Calculated properties

| compound | symmetry | system | experiment | method | remark | result |
|---|---|---|---|---|---|---|
| Ca₃Pd₂Au intermetallic | #123 | - | - | MACE-MPA-0 (machine-learned potential) | without LO-TO splitting | highest phonon wavenumber at q = 0 (without LO–TO splitting) 191 cm⁻¹ |
| LaHg₃Al intermetallic | #107 | - | - | r2SCAN meta-GGA | - | density ρ 10.56 g/cm^3; mean nearest-neighbor separation 2.776 Å; a-axis lattice constant 4.632 Å; unit-cell parameter c 11.25 Å; average distance from the Hg site to its first coordination shell 2.808 Å |
| Hg₃SSe₂ | #156 | 8 GPa | - | PET-OMat-S (machine-learned potential) | without LO-TO splitting | highest phonon wavenumber at q = 0 (without LO–TO splitting) 305 cm⁻¹ |
| L12 MnNi₃ | #221 | [001] axis strained by +2%, remaining dimensions unchanged | - | PET-OMat-S (machine-learned potential) | - | lowest zone-center optical phonon frequency (negative if imaginary) 199.6 cm⁻¹ |
| Na2CdPb | F-43m | - | volume 25.22 Å³/atom (diffraction) | r2SCAN+rVV10 | - | volume 24.7 Å³ per atom |
| Sb₄Se₄Br₃Cl | #8 | - | - | r2SCAN+D3(BJ) | - | theoretical minimum direct band gap 1.116 eV |
| MgPbSi₂Sb₄ | #82 | - | - | HSE06 hybrid DFT | - | N(E) within ~0.2 eV of EF 0.092 states/eV per atom |
| Sr₂Pd₂Ag intermetallic | #71 | - | - | HSE06 hybrid DFT | - | bulk modulus B0 52 GPa |